When Be2ZrH2 (P-3m1, no. 164) is calculated with r2SCAN, the ΔEf is -0.32 eV/atom. We ran r2SCAN on Pb6Sn(CO3)7 (R3) and found that its atomic volume is 13.2 Å³ per atom. We ran r2SCAN on NbLaSr2O6 (P2_1, no. 4) and found that its atomic volume is 15.0 Å³ per atom. We ran r²SCAN+rVV10 on PtLaGe (I4_1md, no. 109) and found that its ΔEf is -1.19 eV/atom. We ran r2SCAN on RhH (rhodium monohydride) (Fm-3m, no. 225) and found that its crystal density is 10.63 g/cm^3, its atomisation energy per atom is 3.84 eV/atom and its DOS(EF) is 0.50 per eV per atom. When Rb3OCl (Cmcm) is calculated with r2SCAN, the crystal density is 3.37 g/cm^3, the decomposition energy (negative if stable) is 17 meV/atom and the atomisation energy per atom is 2.80 eV/atom. When Ni2HoBaO6 (P4/mmm, no. 123) is calculated with r2SCAN (remark: 4f moments left out), the magnetization M is 0.10 μ_B/atom. When NbBr4 (niobium(IV) bromide) (C2/m, no. 12) is calculated with an independent-particle absorption spectrum (r²SCAN+D4, shifted to HSE06's gap), the electronic contribution to the relative permittivity at the independent-particle level is 5.71, the spread in the absorption edge across light polarizations is 0.24 eV and the computed optical absorption edge minus bandgap is 0.54 eV. We ran PBE on ThRu3Si2 (P6/mmm) and found that its ΔEf is -0.73 eV/atom. We ran r²SCAN+D4 on Ag2TeI6 (P-31m, no. 162) and found that its computed Eg is 1.30 eV. We ran r²SCAN+rVV10 on Ba2CaWO6 (barium calcium tungsten oxide) (I4/m, no. 87) and found that its computed Eg is 3.34 eV. Experiment gives it a band gap of 3.6 eV (powder, diffuse reflectance). We ran r2SCAN on sodalite-type Ga3Na4Ge3O12Cl and found that its crystal density is 3.27 g/cm^3, its decomposition energy (negative if stable) is -11 meV/atom and its atomisation energy per atom is 4.61 eV/atom. We ran r2SCAN on CuBO2 delafossite and found that its atomic volume is 7.5 Å³ per atom. We ran r2SCAN on LaSbS (I4/mmm, no. 139) and found that its atomic volume is 26.7 Å³ per atom. We ran PBEsol on NiGeSe (F-43m, no. 216) (wavelength: 633, thickness: 10) and found that its lowest of the three principal plasma energies is 2.00 eV, its reflectance (633 nm) is 55 %, its quasi-static Q_LSPR (−ε1/ε2) at 633 nm is 0.00, its lightness in CIE L*a*b* colour space is 78, its a* is 3 and its b* value is -7. We ran linear response in r²SCAN on NiSrSb (P-6m2, no. 187) and found that its electron-phonon mass enhancement parameter λ at the r2SCAN level is 0.30. When ZnCdGeS4 (I-4, no. 82) is calculated with HSE06, the magnetization M is 0.00 μ_B/atom. We ran r2SCAN on V2O5 (divanadium pentoxide) (Pna2_1, no. 33) and found that its decomposition energy (negative if stable) is 36 meV/atom. We ran r²SCAN, from the Fermi surface on OsSc (Pm-3m, no. 221) and found that its ⟨ωp⟩ is 8.10 eV. We ran LDA on Sr2O4C (Amm2, no. 38) and found that its maximum e33 over all orientations is 0.36 C/m2, its maximum d33 over all orientations is 6.8 pC/N, its peak longitudinal piezo voltage constant g is 53.0 mV m/N, its max. piezoelectric d_shear over all cuts is 12.5 pC/N, its piezoelectric d coefficient for hydrostatic loading is 0.4 pC/N and its max. k_t² is 0.9 %. We ran r2SCAN on Al3Li4Ge3O12Cl sodalite and found that its ΔEf is -2.46 eV/atom. When Ti2ZrBa3O9 (Cm, no. 8) is calculated with r²SCAN+rVV10, the ΔEf is -3.54 eV/atom. When Au3MgSc (I4mm, no. 107) is calculated with r2SCAN, the atomic volume is 18.2 Å³ per atom. When La2C2Cl (C2/c, no. 15) is calculated with r2SCAN, the magnetization M is 0.00 μ_B/atom. When Zr(SCN)2S (P-1) is calculated with r²SCAN+rVV10, the magnetization M is 0.00 μ_B/atom. We ran PBE on HfZnCu2Te4 (P-42m, no. 111) and found that its magnetization M is 0.00 μ_B/atom. We ran HSE06 on InBO2 (P2_1, no. 4) and found that its computed Eg is 2.06 eV. When vacancy-ordered double perovskite thallium hexachlorozirconate is calculated with r2SCAN, the conduction-band effective mass is 2.32 m_e. We ran HSE06 on Ba(N3)2 (barium diazide) (I4/mmm, no. 139) and found that its atomic volume is 18.4 Å³ per atom. When Ba3In2O5F2 (I4/mmm) is calculated with HSE06, the computed Eg is 3.21 eV. We ran r2SCAN on CsLa(CN2)2 (C2) and found that its atomic volume is 19.6 Å³ per atom. We ran HSE06 on RbCuO (I4/mmm) and found that its computed smallest direct gap is 2.76 eV.